First-principles data

Ag<sub>2</sub>ZnGa<sub>2</sub>S<sub>5</sub> (silver zinc gallium sulfide) (Cm) (on the lattice of Ag2ZnIn2S5) was studied in GW (G0W0 from r2SCAN), where its calculated direct band gap equals 1.409 eV.
When unstrained KBr (Fm-3m) is measured, the band gap is 7.5 eV. rock-salt potassium bromide (Fm-3m) (-1.5% uniaxial strain along [111]) was studied in GW (G0W0 from r2SCAN), where its calculated direct band gap equals 7.338 eV.
RbLiHgTe<sub>2</sub> (rubidium lithium mercury telluride) (I-4m2) (on the lattice of CsLiHgTe2) was studied in HSE06 hybrid DFT, where its calculated direct band gap equals 1.403 eV.
In experiments on unstrained SiC (cubic, F-43m), the smallest direct gap is 6.0 eV (300 K). Within B3PW91, 6H-SiC (P63mc) (+0.75% shear strain between [1-100] and [11-20]) is found to have a calculated direct band gap of 4.592 eV and a 50th-percentile optical transition energy of 9.136 eV.
C<sub>2</sub>F<sub>3</sub>N (Cmc2<sub>1</sub>) (at 3 GPa) was studied in N12-SX, where its calculated direct band gap equals 8.630 eV.
InGaMgO<sub>4</sub> (indium gallium magnesium oxide) (R3m) (+0.8% biaxial strain in the (0001) plane) was studied in PBEsol0, where its calculated direct band gap equals 4.401 eV.
GeNH6F (R3m) was studied in HSE06+D3, where its calculated direct band gap equals 6.484 eV and its hole conductivity effective mass (directional harmonic mean) equals 1.388 m_0.
Cd2BiSbO6 (R-3) was studied in r2SCAN meta-GGA, where its calculated direct band gap equals 2.379 eV.
RbAlI<sub>4</sub>O<sub>12</sub> (C2) was studied in HSE06 hybrid DFT, where its calculated direct band gap equals 4.830 eV.
Experiment gives MgWO4 (P2/c) an optical gap of 4.17 eV (at an unstated temperature, by ultraviolet–visible spectroscopy, on a sample made by solid-state reaction). Within PBE0@PBE, huanzalaite (magnesium tungstate) (+0.75% uniaxial strain along [100]) is found to have a calculated direct band gap of 5.940 eV.
Within HSE06+D3(BJ), C17H22B10 (P-1) (at 0.5 GPa) is found to have a calculated direct band gap of 2.705 eV.
Pd<sub>4</sub>Te<sub>3</sub>SeBr<sub>8</sub> (Cm) was studied in SOGGA11-X, where its calculated direct band gap equals 2.638 eV.
BiCuO<sub>2</sub> (bismuth copper oxide) (R-3m) was studied in RS-DDH+SOC, where its calculated direct band gap equals 2.547 eV.
Within HSE03, Hf<sub>2</sub>ZrSe<sub>4</sub>Te<sub>2</sub> (P-3m1) (+1% biaxial strain in the (0001) plane) (remark: doubtful: the gap is so narrow that the bands may be crossed or inverted) is found to have a calculated direct band gap of 0.686 eV.
Within HSE06 hybrid DFT, MgPb<sub>2</sub>ZnS<sub>4</sub> (magnesium lead zinc sulfide) (I-4) (at 3 GPa) is found to have a calculated direct band gap of 2.261 eV.
Within MVS, Y<sub>3</sub>GaAl<sub>3</sub>P<sub>7</sub> (yttrium gallium aluminum phosphide) (R3m) is found to have a calculated direct band gap of 1.805 eV.
Within GW (G0W0 from r2SCAN), Ge3Si3N8 (R3) (+1.5% biaxial strain in the (0001) plane) is found to have a calculated direct band gap of 4.669 eV.
In the lab, In2O3 (cubic, Ia-3) shows a band gap of 2.8 eV (direct). indium oxide (In<sub>2</sub>O<sub>3</sub>) (Cmc2<sub>1</sub>) was studied in vdW-DF-cx, where its calculated direct band gap equals 1.200 eV.
Within HSE06 hybrid DFT, C<sub>5</sub>FeS<sub>5</sub> (C2/c) is found to have a calculated direct band gap of 2.927 eV and a hole conductivity effective mass (directional harmonic mean) of 2.032 m_0.
In the lab, Ca3Ti2O7 (Cmc21) shows a band gap of 3.94 eV (single crystal, 300 K, optical absorption). Within r2SCAN meta-GGA, Ca3Ti2O7 (Imm2) is found to have a calculated direct band gap of 2.908 eV.
AgCuCdSiS<sub>4</sub> (I-4) was studied in GW (G0W0 from HSE06), where its calculated direct band gap equals 2.122 eV.
cubic silver phosphate was studied in HSE06 hybrid DFT, where its calculated direct band gap equals 1.933 eV and its 50th-percentile optical transition energy equals 10.61 eV.
Mg<sub>3</sub>Zn<sub>3</sub>S<sub>5</sub>Se (P1) (+2.4% uniaxial strain along [100]) was studied in HSE06 hybrid DFT, where its calculated direct band gap equals 3.619 eV, its E<sub>strain</sub> equals 2.620 meV per atom and its σ<sub>uniaxial</sub> (tensile > 0) equals 1.691 GPa.
Within HSE06 hybrid DFT, HfSSe (P6<sub>3</sub>mc) (+0.75% uniaxial strain along [1-100]) is found to have a calculated direct band gap of 2.376 eV.
Within WC, MgZn<sub>5</sub>Se<sub>6</sub> (magnesium zinc selenide) (P-62m) (remark: doubtful: the gap is so narrow that the bands may be crossed or inverted) is found to have a calculated direct band gap of 0.060 eV.
C<sub>20</sub>H<sub>17</sub>N<sub>3</sub>O<sub>3</sub> (P1) (at 4 GPa) was studied in HSE06+D3, where its calculated direct band gap equals 4.082 eV.
Within HSE06+D3(BJ), BiF<sub>4</sub> (bismuth fluoride) (P1) is found to have a calculated direct band gap of 2.474 eV.
AgAlSiTe<sub>4</sub> (I-4) (+1.6% uniaxial strain along [001]) was studied in r2SCAN meta-GGA, where its calculated direct band gap equals 1.926 eV.
Within r2SCAN+D3(BJ), MgAs<sub>4</sub>O<sub>8</sub> (P-1) is found to have a calculated direct band gap of 2.006 eV.
AlSCl (R3m) (+1.6% uniaxial strain along [11-20]) was studied in rev-vdW-DF2, where its calculated direct band gap equals 3.655 eV.
Within SCAN, ordered Hg<sub>0.5</sub>Zn<sub>0.5</sub>O (R-3m) (-2.4% biaxial strain in the (10-10) plane, other dimensions held) is found to have a calculated direct band gap of 1.417 eV.
sulfur (S) (C2/c) was studied in rev-vdW-DF2, where its calculated direct band gap equals 2.000 eV.